First-principles data

| Compound | Symmetry | System | lab value | Functional | Remark | Result |
|---|---|---|---|---|---|---|
| C4H10Se | P1 | - | - | TM | - | hole conductivity effective mass (directional harmonic mean) 4.973 m_0 |
| TlNO2 (thallous nitrite) | P3121 | (0001) plane strained biaxially by +1.2% | - | PBEsol | - | calculated energy gap 1.4 eV |
| cubic perovskite silver tantalate | - | - | - | LDA | - | compression modulus 238 GPa |
| In2Zn2O5 | P-3m1 | on the lattice of Sc2Zn2O5 | - | TASK | - | CBM effective mass 0.27 m_0 |
| NaSc2SbO6 | R3 | on the lattice of NaSc2BiO6 | - | SevenNet-0 (machine-learned potential) | - | VRH shear modulus G 50.43 GPa; polycrystalline Young's modulus (Hill) 128.7 GPa; elastic tensor component C11 188.2 GPa; elastic tensor component C12 77.65 GPa; elastic tensor component C13 45.26 GPa; elastic tensor component C33 159.8 GPa |
| PbSi4C7 | Amm2 | - | - | mBEEF | doubtful | DOS near E_F (about ±0.4 eV) 0.281 states/eV per atom |
| ordered Sn0.75Si0.75Ge0.5C | Cm | under biaxial strain of +1.6% in the (001) plane, other dimensions fixed | - | PBEsol | - | calculated energy gap 0.0 eV |
| 4H-germanium | - | uniaxial [0001] strain of +3% | - | PET-MAD-S 1.6 (machine-learned potential) | - | energy relative to the unstrained structure 7.633 meV/atom; uniaxial stress (+ tensile, − compressive) 3.490 GPa |
| Ir2AgCuAl6 | P3m1 | - | - | rMS-RPBEl | doubtful: it includes the strain energy of another functional's geometry | ΔH_f -0.5 eV per atom |
| InGa2AlP4 | I-4 | - | - | RPA@r2SCAN | - | ΔH_f -0.5 eV per atom |
| HfSi (hafnium monosilicide) | Fm-3m | - | HfSi (Pnma): volume 16.97 Å³/atom (diffraction) | PBEsol | - | mean atomic volume 19 Å³ per atom |
| FeNiCu2 | I-4m2 | - | - | EAM (force field) | - | wavenumber of the lowest-lying optical phonon at the Brillouin zone centre (negative if imaginary) 174.8 1/cm |
| Nb2MoS2Se4 | P3m1 | +1.2% uniaxial strain along [11-20] | - | MS-PBEl | - | DOS near E_F (about ±0.2 eV) 0.566 states/eV per atom |
| C17H22B10 | P-1 | at 2 GPa | - | PBE0 | - | calculated minimum direct band gap 3.420 eV |
| GeSi5 | P-3m1 | uniaxial [0001] strain of -2% | - | HSE06@PBE | - | calculated minimum direct band gap 1.554 eV |
| KHgSe | C2/m | - | - | PBEsol | - | compression modulus 26 GPa |
| Sr6AsP2At3 | C2/m | uniaxial [100] strain of -1% | - | PBEsol | doubtful | hole conductivity effective mass (directional harmonic mean) 0.594 m_0 |
| ordered ZnSn0.5Si0.5O3 | R3 | - | - | PBEsol | - | mean atomic volume 10 Å³ per atom |
| SrO2 (strontium dioxide) | Pnma | under biaxial strain of +1.6% in the (001) plane, other dimensions fixed | - | HSE06 | - | reflectance R at λ = 589 nm 6.195 %; refractive index at a wavelength of 589 nm 1.663; extinction coefficient at 589 nm 0.000; refractive index at a wavelength of 193 nm 1.831; extinction coefficient at 193 nm 0.157 |
| Fe6GaIn | P4/mmm | - | - | PET-OMat-S (machine-learned potential) | - | VRH shear modulus G 54.72 GPa; polycrystalline Young's modulus (Hill) 143.5 GPa; elastic tensor component C11 156.4 GPa; elastic tensor component C12 109.9 GPa; elastic tensor component C13 112.9 GPa; elastic tensor component C33 155.0 GPa |
| TiNbCo2Cu | Pmc21 | - | - | optPBE-vdW | - | calculated energy gap 0.0 eV |
| NiPd2CuSn4 | C2/m | [001] axis strained by +2.4%, remaining dimensions unchanged | - | HSE06 | - | calculated energy gap 0.0 eV |
| FePd4In5 | P4/mmm | - | - | BEEF-vdW | - | total magnetic moment per atom 0.2 μB/atom |
| ZrTi2WC4 | C2/m | - | - | SevenNet-l3i5 (machine-learned potential) | - | ΔH_f -0.7 eV per atom |